Computed values

1. BaMnGe (P4/nmm, #129): vdW-DF-cx calculated band gap 0.00 eV
2. Si7C (P-43m), -1.6% biaxial strain in the (111) plane: PW91 calculated band gap 0.00 eV
3. Na4Cl3Br (I4/mmm), +1.5% biaxial strain in the (100) plane, other dimensions held: PW91 calculated band gap 4.63 eV
4. Mg2SSe (P63mc): HSE calculated band gap 3.80 eV
5. ordered InP0.5As0.5 (P-4m2, #115): HSE calculated band gap 0.63 eV
6. ZnBi (Pbca, #61): GGA-PBEsol calculated band gap 0.00 eV
7. MgZnO2 (Pmmn): LDA calculated band gap 2.34 eV [observed: MgZnO2 (alloy, P63mc): band gap 4.5 eV (film)]
8. HfZr2SiO8 (Amm2), on the lattice of HfZr2TiO8: GGA-PBEsol calculated band gap 3.21 eV